Simulation summary

triclinic NaZnCdInS4 (P1, No. 1), P1 ordering, 80% unlike pairs / TM / calculated energy gap: 1.09 eV
hexagonal Ag2B (P63/mmc, No. 194) / r²SCAN-L / mean atomic volume: 14.5 Å^3/atom
Mg2CuAlS4 (I-42m) / PBE0 / calculated energy gap: 4.19 eV
orthorhombic N3Cl (Cmc21, No. 36) / vdW-DF / mean atomic volume: 18.8 Å^3/atom
tetragonal MnAu5Al (P4/mmm, No. 123) / PBEsol+SOC / net spin moment: 0.00 μ_B/atom
monoclinic TiMo3As8 (Pm, No. 6) / LDA / DOS within ~0.4 eV of E_F: 0.470 states/eV per atom
UCuSn (P63/mmc), +3% biaxial strain in the (0001) plane, other dimensions held / AM05 / net spin moment: 0.85 μ_B/atom
tetragonal Nd2FeCoO6 (P4/mmm, No. 123), pressurized to 5 GPa / revTPSS (remark: doubtful: the cells may be in different spin or electronic states, so their differences needn't come from the stated change) / DOS within ~0.2 eV of E_F: 0.533 states/eV per atom / spin polarisation of the electronic states near the Fermi level: 0.23 % / highest spin moment of any atom: 2.844 μ_B
trigonal WMo2S2Te4 (P3m1, No. 156), uniaxial strain ε = +1% along [11-20] / r²SCAN+D3(BJ) / ΔE vs. the undeformed cell: 1.034 meV atom⁻¹ / applied uniaxial stress (σ > 0 for tension): 1.481 GPa
CsBiS2 (R3m) / B3PW91 / calculated lowest direct band-gap energy E_dir: 2.635 eV [expt.: CsBiS2 (β, CsSbS2 type, P21/c): band gap = 1.43 eV]
C8H7SbTe2 (P21) / r²SCAN+rVV10 / calculated lowest direct band-gap energy E_dir: 0.804 eV
C6H6N4O2 (P-1), +1.5% biaxial strain in the (001) plane / rVV10 / ΔE vs. the undeformed cell: 0.440 meV atom⁻¹ / average of the two in-plane principal stresses (tension taken as positive): 0.511 GPa
monoclinic CoPtNi2Si4 (Pm, No. 6), uniaxial strain ε = +1% along [100] / MS2 / DOS within ~0.2 eV of E_F: 0.257 states/eV per atom
MoGe2 (P6222), -1.5% biaxial strain in the (0001) plane / PBEsol / ΔE vs. the undeformed cell: 7.084 meV atom⁻¹ / average of the two in-plane principal stresses (tension taken as positive): -5.232 GPa
tetragonal Ru2Co11NiZn2 (I4/mmm, No. 139) / PET-OMat-S (machine-learned potential) / mean atomic volume: 11.4 Å^3/atom
monoclinic Ba2GeS3 (C2/c, No. 15) / HSE06 / calculated lowest direct band-gap energy E_dir: 3.107 eV / median photon energy of the optical transitions: 5.520 eV
rhombohedral PbZn6S7 (R3m, No. 160) / r²SCAN / mean atomic volume: 21.2 Å^3/atom
rhombohedral MnSe2 (R-3m, No. 166), keeping the MnS2 lattice / rev-vdW-DF2 / mean nearest-neighbour (NN) spacing: 2.400 Å / ⟨d_NN⟩ (Se site, 3-fold coordination): 2.402 Å
Fe3Co (Immm) / PBEsol / mean atomic volume: 11.0 Å^3/atom
BaBiBS4 (C2/m) / r²SCAN / enthalpy of formation: -1.12 eV atom⁻¹
MnNi2Bi3S6 (C2/m) / PBEsol / ⟨d_NN⟩ (Ni site, 6-fold coordination): 2.285 Å
orthorhombic RbLi2BrCl2 (Immm, No. 71), uniaxial strain ε = +1.6% along [010] / r²SCAN (remark: doubtful) / orientationally averaged effective hole mass (harmonic average): 1.537 mₑ
PbTaNO2 (P4/mmm), on the lattice of BaTaNO2 / HSE06@PBE / calculated energy gap: 1.58 eV
tetragonal SrCaTe4 (P4/nbm, No. 125), uniaxial strain ε = +1.6% along [110] / HSE06 / lattice parameter a: 6.997 Å / cell length c: 8.202 Å / ρ_calc: 5.278 g/cm3 / mean nearest-neighbour (NN) spacing: 2.978 Å / smallest first-neighbour distance of calcium: 3.326 Å / longest Ca–neighbour distance in the first coordination sphere: 3.347 Å
C4H20Cl6Ir2O6 (P-1), -0.8% biaxial strain in the (001) plane / HSE06+D3(BJ) / calculated lowest direct band-gap energy E_dir: 3.783 eV
hexagonal HfPtSi (P-62m, No. 189) / SevenNet-l3i5 (machine-learned potential) (remark: without LO-TO splitting) / maximum zone-center phonon frequency (no LO-TO splitting): 371 1/cm
BiAlO3 (R3m) / r²SCAN / mean atomic volume: 11.2 Å^3/atom
triclinic C9H5N (P-1, No. 2), biaxial ε_∥ = +1.5%, (010) plane / r²SCAN+rVV10 / mean atomic volume: 11.0 Å^3/atom [expt.: unstrained C9H5N (P-1): volume = 11.57 Å³/atom (173 K, diffraction)]
tetragonal SnGe3Pb6 (I-4m2, No. 119) / TPSS / DOS within ~0.2 eV of E_F: 0.212 states/eV per atom
orthorhombic SnSi6C7 (Imm2, No. 44) / PET-OMat-S (machine-learned potential) / bulk modulus: 190 GPa
tetragonal Na2ZnSnSe4 (I-42m, No. 121) / HSE06 / enthalpy of formation: -0.84 eV atom⁻¹
Cs2GeCl5Br (I4mm) / PET-OMAD-S (machine-learned potential) (remark: without LO-TO splitting) / maximum zone-center phonon frequency (no LO-TO splitting): 297 1/cm